[DFT-LDA] YTaN2O (Fmm2): theoretical band gap = 1.09 eV; vs experiment: YTaN2O (alloy, Pnma): band gap 2.1 eV (diffuse reflectance)
[WC] orthorhombic GaAlAsSb (Pmm2, orthorhombic), -1% equibiaxial strain in (001) (remark: doubtful: the gap is so narrow that the bands may be crossed or inverted): theoretical band gap = 0.10 eV
[mTASK] trigonal MgZn7S8 (P3m1, trigonal): theoretical band gap = 4.33 eV
[HISS] tetragonal TiNbAgAl5 (P4/mmm, tetragonal): theoretical band gap = 0.00 eV
[HSE] tetragonal BaAu2GaGe (I-4m2, tetragonal): theoretical band gap = 0.00 eV
[HSE] orthorhombic Zn2Cd3S2Te3 (Imm2, orthorhombic): theoretical band gap = 1.40 eV
[HSE] Ca2MgN2 (C2/m): theoretical band gap = 1.03 eV
[DFT-LDA] orthorhombic Ta2VSi6 (C222, orthorhombic): theoretical band gap = 0.00 eV
[GGA-PBEsol] Ti2ZrMo2 (R-3m): theoretical band gap = 0.00 eV
[r2SCAN-L] BaCuAs (P-6m2), on the lattice of BaPdAs (remark: doubtful: the gap is so narrow that the bands may be crossed or inverted): theoretical band gap = 0.11 eV
[HSE] tetragonal SnGeO4 (P-42_1m, tetragonal): theoretical band gap = 3.02 eV
[r²SCAN] MnCo2Ge (Fm-3m), +1.6% uniaxial strain along [111]: theoretical band gap = 0.00 eV; vs experiment: unstrained MnCo2Ge (L21 Heusler, Fm-3m): band gap 0 eV (metallic, no gap)
[mTASK] monoclinic Cu2Ga2SeTe3 (C2, monoclinic), -3.6% equibiaxial strain in (001): theoretical band gap = 1.15 eV
[GGA-PBEsol] MoSi2-type Ti2Pd (I4/mmm), -0.75% uniaxial strain along [100]: theoretical band gap = 0.00 eV
[GGA-PBEsol] monoclinic cadmium metaniobate (C2/m, monoclinic): theoretical band gap = 3.31 eV
[GGA-PBEsol] orthorhombic Ba2Cu3S5 (Cmmm, orthorhombic), +2% equibiaxial strain in (001): theoretical band gap = 0.00 eV
[HSE] orthorhombic LaO2 (Amm2, orthorhombic): theoretical band gap = 4.09 eV
[HSE] LaPtAs (I41md), +3% biaxial strain in the (110) plane, other dimensions held: theoretical band gap = 0.00 eV
[HSEsol] cubic TiSeTe (F-43m, cubic), at the lattice parameters of HfSeTe: theoretical band gap = 0.00 eV
[optB88-vdW] tetragonal Cd3Pt4Hg (I4/mmm, tetragonal), at the lattice parameters of Cd3Pt4Zn: theoretical band gap = 0.00 eV
[GGA-PBEsol] tetragonal SnPb3 (P-4m2, tetragonal): theoretical band gap = 0.00 eV
[r²SCAN] monoclinic Ag2CdSnSTe3 (Cm, monoclinic): theoretical band gap = 0.19 eV
[HSE] orthorhombic HfRh (Cmcm, orthorhombic): theoretical band gap = 0.00 eV; vs experiment: HfRh (phase not stated): band gap 0 eV (a metal, no gap)
[sX-LDA] hexagonal La2O3 (P-3m1), +5.4% shear strain between [1-100] and [0001]: theoretical band gap = 4.92 eV; vs experiment: unstrained La2O3 (P-3m1): band gap 5.4 eV (single crystal, optical absorption edge)
[optPBE-vdW] Ga2GeTe (I-42d): theoretical band gap = 0.00 eV
[DFT-LDA] rhombohedral Ta2Si3C4Ge (R3m, rhombohedral), pressure: 6 GPa: theoretical band gap = 0.00 eV
[HSE] rhombohedral CdZnAl4O8 (R3m, rhombohedral): theoretical band gap = 4.26 eV
[DD-r2SCANH] CdI2-type tin(IV) selenide, pressure: 1 GPa: theoretical band gap = 1.27 eV; vs experiment: SnSe2 (P-3m1) at ambient pressure: band gap 1.02 eV
[GGA-PBEsol] tetragonal TaNbRu4Ir2 (I4/mmm, tetragonal), at the lattice parameters of TaNbRu4Ni2: theoretical band gap = 0.00 eV
[HSE] KNaCdSn (F-43m): theoretical band gap = 0.00 eV
[GGA-PBEsol] monoclinic Sc2Te2Se (Cc, monoclinic), applied [010]–[001] shear of +1.5%: theoretical band gap = 0.30 eV
[r²SCAN] tetragonal RbInF2Cl2 (P4/mmm, tetragonal): theoretical band gap = 4.06 eV